{"formula": "tetragonal SrBiS₂F", "sg": "P4/nmm", "case": "isolated sheet, 2 layers", "measured": "SrBiS2F (P4/nmm): optical gap 1.07 eV (at an unstated temperature, by optical absorption, on a powder)", "xc": "r²SCAN+rVV10", "theoretical minimum direct band gap [eV]": 0.908}
{"formula": "CsAg3S2", "sg": "C2/m", "case": "(100) surface, 14.6 Å film", "xc": "PBEsol", "theoretical minimum direct band gap [eV]": 0.459}
{"formula": "Ge2Si3", "sg": "C2/m", "case": "(001) surface, 16.1 Å film, hydrogen-capped", "xc": "HSE06@PBE", "theoretical minimum direct band gap [eV]": 1.638}
{"formula": "orthorhombic ordered Si₀.₅Ge₀.₅ (100)", "sg": "Pnma", "case": "13.1 Å film, hydrogen-capped", "xc": "PBE", "theoretical minimum direct band gap [eV]": 0.504}